Computed values

1. TiMo₂AlCo₈ (P3m1): SevenNet-l3i5 (machine-learned potential) G_VRH 65.41 GPa, Hill-averaged Young's modulus 178.4 GPa, elastic modulus C11 347.2 GPa, elastic modulus C12 171.7 GPa, elastic modulus C13 157.5 GPa, elastic modulus C33 302.9 GPa
2. TiIr2Al (P4/mmm): MACE-MPA-0 (machine-learned potential) G_VRH 94.80 GPa, Hill-averaged Young's modulus 253.7 GPa, elastic modulus C11 381.0 GPa, elastic modulus C12 198.6 GPa, elastic modulus C13 218.0 GPa, elastic modulus C33 322.3 GPa
3. LuOBr (P4/nmm): DFT (PBEsol) G_VRH 22.73 GPa, Hill-averaged Young's modulus 54.64 GPa, elastic modulus C11 157.7 GPa, elastic modulus C12 36.55 GPa, elastic modulus C13 8.02 GPa
4. SnSi₅ (C2/m): GFN1-xTB (tight binding) G_VRH 37.28 GPa, Hill-averaged Young's modulus 97.09 GPa, polycrystalline Poisson's ratio ν (Hill average) 0.302, empirically estimated Vickers hardness 5.629 GPa, polycrystalline longitudinal sound velocity 6.554 km/s, polycrystalline transverse sound velocity 3.489 km/s
5. PdNi₇ (P2/m): MACE-MPA-0 (machine-learned potential) G_VRH 90.28 GPa, Hill-averaged Young's modulus 236.6 GPa, polycrystalline Poisson's ratio ν (Hill average) 0.310, polycrystalline longitudinal sound velocity 5.944 km/s, polycrystalline transverse sound velocity 3.118 km/s, Θ_D (elastic) 459.1 K
6. rocksalt PbTe: DFT (r2SCAN) G_VRH 26.57 GPa, Hill-averaged Young's modulus 65.94 GPa, elastic modulus C11 115.6 GPa, elastic modulus C12 5.84 GPa, elastic modulus C44 15.58 GPa, polycrystalline Poisson's ratio ν (Hill average) 0.241 [lab value: shear modulus 22 GPa (cubic, polycrystal, 293 K, isotropic average from single-crystal data), Young's modulus 54.1 GPa (rock salt, ultrasonic sound velocity), C11 107.95 GPa (altaite, 298 K), C12 7.68 GPa (302 K, ultrasonic pulse-echo), C44 14.9 GPa (at 10 K), Poisson's ratio 0.26]
7. Ca₂LaIrO₆ (R3̄): MACE-MPA-0 (machine-learned potential) G_VRH 46.45 GPa, Hill-averaged Young's modulus 123.3 GPa, elastic modulus C11 201.7 GPa, elastic modulus C12 99.25 GPa, elastic modulus C13 79.01 GPa, elastic modulus C33 162.1 GPa
8. K2Ca2AsBi (P4mm): MACE-MPA-0 (machine-learned potential) G_VRH 12.22 GPa, Hill-averaged Young's modulus 31.19 GPa, elastic modulus C11 44.09 GPa, elastic modulus C12 9.35 GPa, elastic modulus C13 16.21 GPa, elastic modulus C33 37.17 GPa
9. Ni₄Al₃Sn (Im3̄m): PET-OMat-S (machine-learned potential) G_VRH 57.84 GPa, Hill-averaged Young's modulus 153.6 GPa, elastic modulus C11 186.9 GPa, elastic modulus C12 129.8 GPa, elastic modulus C44 92.44 GPa, polycrystalline Poisson's ratio ν (Hill average) 0.328
10. IrPtNiAl₃ (P4mm): MACE-MPA-0 (machine-learned potential) G_VRH 57.33 GPa, Hill-averaged Young's modulus 157.5 GPa, elastic modulus C11 259.7 GPa, elastic modulus C12 169.7 GPa, elastic modulus C13 196.1 GPa, elastic modulus C33 224.1 GPa
11. BiNiO3 (R3c): PET-OMAD-S (machine-learned potential) G_VRH 48.58 GPa, Hill-averaged Young's modulus 130.7 GPa, elastic modulus C11 238.7 GPa, elastic modulus C12 147.7 GPa, elastic modulus C13 90.38 GPa, elastic modulus C33 170.6 GPa
12. Sc3GaN4 (P4/mmm): DFT (r2SCAN) G_VRH 154.2 GPa, Hill-averaged Young's modulus 371.5 GPa, elastic modulus C11 425.3 GPa, elastic modulus C12 64.94 GPa, elastic modulus C13 130.1 GPa